{"compound": "MoAsBr", "space_group": "R3m", "method": "LDA", "lowest optical phonon at the zone centre (negative if imaginary) [cm⁻¹]": 149.9}
{"compound": "TaW3CN3", "space_group": "Cm", "method": "PET-OMAD-S (machine-learned potential)", "lowest optical phonon at the zone centre (negative if imaginary) [cm⁻¹]": 63.59}
{"compound": "Hg2Zn2S3Se", "space_group": "P3m1", "method": "GGA-PBEsol", "lowest optical phonon at the zone centre (negative if imaginary) [cm⁻¹]": 23.17}
{"compound": "Al2S3", "space_group": "R-3c", "system": "under biaxial strain of -3% in the (0001) plane", "method": "PET-MAD-S 1.6 (machine-learned potential)", "lowest optical phonon at the zone centre (negative if imaginary) [cm⁻¹]": 174.8}
{"compound": "zinc blende BN", "system": "under biaxial strain of -1.5% in the (111) plane", "method": "GGA-PBE", "lowest optical phonon at the zone centre (negative if imaginary) [cm⁻¹]": 1032, "mean electronic relative permittivity": 4.590, "long-wavelength refractive index (mean over directions)": 2.142, "birefringence (extraordinary less ordinary index)": 0.026, "experiment": "unstrained BN (hexagonal layered (hBN), P63/mmc): size of the birefringence 0.9 (single crystal, at 250 nm, optically negative, imaging spectroscopic ellipsometry); unstrained BN (zincblende, F-43m): electronic permittivity 4.5, refractive index 2.117 (nominally at 540-590 nm)"}
{"compound": "V4CN3", "space_group": "Pm-3m", "method": "GFN1-xTB (tight binding)", "lowest optical phonon at the zone centre (negative if imaginary) [cm⁻¹]": 123.8}
{"compound": "Ga6SbBi5", "space_group": "Pmm2", "method": "MACE-MPA-0 (machine-learned potential)", "lowest optical phonon at the zone centre (negative if imaginary) [cm⁻¹]": 30.31}
{"compound": "HfVO4", "space_group": "P-4m2", "method": "PET-OMat-S (machine-learned potential)", "lowest optical phonon at the zone centre (negative if imaginary) [cm⁻¹]": -71.61}
{"compound": "dhcp Al", "space_group": "P63/mmc", "system": "+3% biaxial strain in the (0001) plane, other dimensions held", "method": "revPBE", "lowest optical phonon at the zone centre (negative if imaginary) [cm⁻¹]": 70.05}
{"compound": "trigonal Se", "space_group": "P3221", "system": "-2.25% uniaxial strain along [11-20], other dimensions held", "method": "PBE+D3(BJ)", "lowest optical phonon at the zone centre (negative if imaginary) [cm⁻¹]": 129.8}
{"compound": "ordered Sn0.25Si0.75C", "space_group": "P-43m", "system": "uniaxial strain ε = -0.8% along [111]", "method": "LDA", "lowest optical phonon at the zone centre (negative if imaginary) [cm⁻¹]": 221.8, "mean electronic relative permittivity": 7.827, "long-wavelength refractive index (mean over directions)": 2.798}
{"compound": "Hg2SeTe", "space_group": "P3m1", "method": "GGA-PBEsol", "lowest optical phonon at the zone centre (negative if imaginary) [cm⁻¹]": 27.49}
{"compound": "CrAsO4", "space_group": "I-4", "method": "GGA-PBE", "lowest optical phonon at the zone centre (negative if imaginary) [cm⁻¹]": -459.9}
{"compound": "ordered Si2.25Ge0.75N4", "space_group": "P1", "system": "under biaxial strain of -0.5% in the (100) plane", "method": "r²SCAN", "lowest optical phonon at the zone centre (negative if imaginary) [cm⁻¹]": 158.8, "mean electronic relative permittivity": 4.185, "long-wavelength refractive index (mean over directions)": 2.046}
{"compound": "Mg2CdZnO4", "space_group": "P3m1", "system": "[1-100]–[0001] shear strain: +4.5%", "method": "MACE-MPA-0 (machine-learned potential)", "lowest optical phonon at the zone centre (negative if imaginary) [cm⁻¹]": 51.46}
{"compound": "wurtzite CdSe", "space_group": "P63mc", "system": "+1.6% biaxial strain in the (11-20) plane, other dimensions held", "method": "PET-OMAD-S (machine-learned potential)", "lowest optical phonon at the zone centre (negative if imaginary) [cm⁻¹]": 35.75}
{"compound": "ScNbO4", "space_group": "P21", "method": "SevenNet-l3i5 (machine-learned potential)", "lowest optical phonon at the zone centre (negative if imaginary) [cm⁻¹]": 108.1}
{"compound": "CuAlF4", "space_group": "Cmmm", "system": "at p = 2 GPa", "method": "SevenNet-l3i5+D3(BJ) (machine-learned potential)", "lowest optical phonon at the zone centre (negative if imaginary) [cm⁻¹]": -26.46}
{"compound": "NiB", "space_group": "P63/mmc", "method": "PET-OMat-S (machine-learned potential)", "lowest optical phonon at the zone centre (negative if imaginary) [cm⁻¹]": 200.7}
{"compound": "Rb2Ca2AsSb", "space_group": "P4mm", "system": "+1.5% biaxial strain in the (001) plane", "method": "MACE-MPA-0 (machine-learned potential)", "lowest optical phonon at the zone centre (negative if imaginary) [cm⁻¹]": 46.81}
{"compound": "Ni3Au", "space_group": "R-3m", "method": "SevenNet-l3i5 (machine-learned potential)", "lowest optical phonon at the zone centre (negative if imaginary) [cm⁻¹]": 63.71}
{"compound": "CuVO2S", "space_group": "P4/mmm", "method": "MACE-MPA-0 (machine-learned potential)", "lowest optical phonon at the zone centre (negative if imaginary) [cm⁻¹]": -209.4}
{"compound": "Co3NiFe4", "space_group": "Im-3m", "method": "EAM (force field)", "lowest optical phonon at the zone centre (negative if imaginary) [cm⁻¹]": 75.05}
{"compound": "ZrO2", "space_group": "Fm-3m", "system": "in the CeO2 lattice", "method": "LDA", "lowest optical phonon at the zone centre (negative if imaginary) [cm⁻¹]": -122.0}